DFT results

crystal & space group & case & expt. & functional & result \\
\hline
A15 Mo3Pt & Pm-3n & - & - & LDA & formation energy -0.14 eV/atom \\
SrHfTeO$_6$ & P312 & - & - & r²SCAN & formation energy -2.65 eV/atom \\
Zr5Te4 & I4/m & - & a = 10.766, c = 3.842 Å (293 K, diffraction) & r²SCAN & lattice constant a 10.86 Å; lattice constant c 3.881 Å; density 7.012 g/cm³; mean distance to the nearest neighbour 2.953 Å; shortest distance from Zr to its first shell of neighbours 2.936 Å; longest distance from Zr to its first shell of neighbours 3.176 Å \\
TlNa$_2$AgO$_2$ & I4/mmm & - & - & GGA-PBEsol & volume 16.7 Å³/atom \\
HfPb & Cmcm & - & - & GGA-PBEsol & volume 22.9 Å³/atom \\
HfZrS$_2$ & Pmma & - & - & r²SCAN & density of states within about 0.2 eV of the Fermi level 0.368 states/eV per atom \\
CrAs2 & Pnnm & spins 90° spiral & - & vdW-DF-cx & calculated band gap 0.00 eV \\
TaNb$_5$W$_4$Co$_2$ & I4mm & - & - & PET-OMat-S (machine-learned potential) & elastic constant C44 51.26 GPa; Poisson's ratio (Hill average) 0.364; longitudinal speed of sound in a polycrystal 4.858 km/s; transverse speed of sound in a polycrystal 2.246 km/s; elastic Debye temperature 296.9 K \\
InSnBi & I4mm & - & - & mBEEF & volume 27.9 Å³/atom \\
B2 RuGa & - & (001)-plane biaxial strain: +1.5%, cell clamped out of plane & - & optB88-vdW & density of states within about 0.2 eV of the Fermi level 0.996 states/eV per atom; mean Fermi velocity 4.469 10⁵ m/s; energy relative to the unstrained cell 8.111 meV/atom; mean in-plane stress, positive in tension 5.863 GPa \\
AgTlBr₂Cl₂ & Cm, No. 8 & - & - & MN15-L & calculated band gap 1.33 eV \\
MgZn$_2$HgSe$_4$ & Ama2 & - & - & r²SCAN & electron effective mass 0.11 m_e \\
Cd$_2$SiGeO$_6$ & R$\bar{3}$ & R$\bar{3}$ ordering, 0% unlike pairs & - & r²SCAN & energy relative to the R3 order 11.87 meV/atom \\
Mo$_3$Ni$_2$AgAl$_{15}$ & Cm & - & - & SevenNet-0 (machine-learned potential) & formation energy -0.18 eV/atom \\
CaPt$_2$ZnGa & P4/nmm & - & - & PET-OMat-S (machine-learned potential) & formation energy -0.81 eV/atom \\
Zr4Mo2C3 & P3m1 & - & - & PET-OMat-S (machine-learned potential) & elastic constant C44 23.99 GPa; Poisson's ratio (Hill average) 0.371; longitudinal speed of sound in a polycrystal 5.553 km/s; transverse speed of sound in a polycrystal 2.515 km/s; elastic Debye temperature 339.4 K \\